DFT results

Q: What does MACE-MPA-0 (machine-learned potential) give for BaO6Te2 (space group #63)?
A: The E_f is -1.72 eV per atom.

Q: What does DFT (PBEsol) give for In3NPSb (space group #156)?
A: The unit-cell parameter a is 4.034 Å, the c-axis lattice parameter is 10.41 Å, the density is 5.787 g cm⁻³, the mean NN distance is 2.398 Å and the minimum interatomic distance is 2.129 Å.

Q: What does DFT (PBEsol) give for a neutral missing Ti atom (v_Ti) in Al6NbTi (space group #65) (32-atom supercell)?
A: The average nearest-neighbor outward relaxation at the defect site is -0.007 Å and the max. displacement of host atoms is 0.121 Å.

Task: estimate the DFT (PBEsol) result for Al2B3N5 (space group #8).
Answer: unit-cell parameter a 9.085 Å, b lattice parameter 2.751 Å and c-axis lattice parameter 6.859 Å

Q: What does RPBE give for the (010) surface of TiMoCo (space group Ima2) (11.7 Å film) (remark: doubtful: it includes the strain energy of another functional's geometry)?
A: The surface energy σ is 2.36 J m⁻².

Q: What does PET-OMat-S (machine-learned potential) give for a two-dimensional crystal of SSe10Sn6Te?
A: The ΔE_mix vs. isostructural 2D Sn3SSe5 and 2D Sn3TeSe5 is 0.315 meV atom⁻¹.

Q: What does DFT (PBEsol) give for a (001) film of NiSi (about 8 Å thick, with Al for the outermost Si) (remark: doubtful)?
A: The DOS near EF (about ±0.2 eV) is 0.350 states/eV per atom.

Q: What does PET-OMat-S (machine-learned potential) give for a (110)-oriented surface of gallium antimonide (thickness t = 8.6 Å)?
A: The surface energy σ is 0.44 J m⁻².

Task: estimate the TPSS result for Ge3N8Si3 (space group #6).
Answer: computed largest spacing between adjacent energy levels near the Fermi level 3.537 eV and computed highest occupied to lowest unoccupied eigenvalue gap 3.537 eV

Task: estimate the DFT (PBE) result for AsGa2P (space group #31).
Answer: E_f -0.37 eV per atom

Task: estimate the DFT-LDA result for S3Sb4Se3 (space group #31).
Answer: computed band-gap energy 0.88 eV
Measurements on S3Sb4Se3 (alloy, Pnma) find a band gap of 1.33 eV (nanostructure, optical absorption).

Q: What does DFT (PBE) give for a N substitutional on S (N_S) in CuLi5O2S (space group #123) (1 out of 4) (remark: doubtful)?
A: The total magnetic moment per cell is 1 Bohr magnetons.

Task: estimate the r2SCAN meta-GGA result for a (11-20)-oriented surface of copper chromium diselenide (space group #160) (thickness t = 7.3 Å).
Answer: net magnetization 0.75 Bohr magnetons per atom

Q: What does r²SCAN+rVV10 give for PdS4Se2Ta2 (space group #8) (remark: doubtful: it includes the strain energy of another functional's geometry)?
A: The E_f is -0.94 eV per atom.

Task: estimate the r2SCAN meta-GGA result for a Pb substitutional on Bi (Pb_Bi) in a sheet of BiS3Sb (1 out of 4).
Answer: electron work function 6.14 eV

Q: What does r²SCAN+rVV10 give for a Bi substitutional on vanadium (Bi_V) in α-O4Sr2V (1 out of 5)?
A: The DOS near EF (about ±0.4 eV) is 0.201 states/eV per atom, the degree of spin polarisation around EF is 87.30 %, the total magnetic moment per cell is 3.001 Bohr magnetons and the highest spin moment of any atom is 0.584 Bohr magnetons.

Task: estimate the DFT (PBEsol) result for a (010)-oriented surface of Ge4SiSn (space group #44) (6.2 Å slab, dangling bonds saturated with H).
Answer: E_surf with the bulk solid and H2 molecules as reference states 0.340 J m⁻²

Task: estimate the PET-MAD-S 1.6+D3(BJ) (machine-learned potential) result for β-tin nitride.
Answer: E_f 0.15 eV per atom

Q: What does Stillinger-Weber (force field) give for Cd5S4Te (space group #160)?
A: The elastic modulus C44 is 32.24 GPa.

Q: What does DFT (PBEsol) give for a Cl substitutional on O (Cl_O) (next to 3 Al and 1 Ga) in beta-AlGaO3 (dopant: Cl, 8.33%)?
A: The unit-cell parameter a is 12.58 Å, the b lattice parameter is 3.013 Å, the c-axis lattice parameter is 5.986 Å, the mean distance between the dopant and its 4 nearest neighbours is 2.434 Å and the relative change in volume per atom is 10.16 %.

Q: What does optB88-vdW give for a two-dimensional crystal of In3SSe2 (space group #8) (1-layer slab) (remark: doubtful)?
A: The electron affinity is 4.59 eV.

Q: What does DFT (PBE) give for NiCu2 (space group I4/mmm) (remark: doubtful)?
A: The DOS near EF (about ±0.2 eV) is 0.622 states/eV per atom.

Task: estimate the HSE06 hybrid DFT result for a (11-20)-oriented surface of Bi2CaMg2 (space group #164) (thickness t = 9.6 Å).
Answer: E_vac − E_VBM 4.37 eV

Task: estimate the DFT (PBE) result for AlGa2In3P6 (space group #8).
Answer: unit-cell parameter a 15.03 Å, b lattice parameter 4.038 Å and c-axis lattice parameter 9.674 Å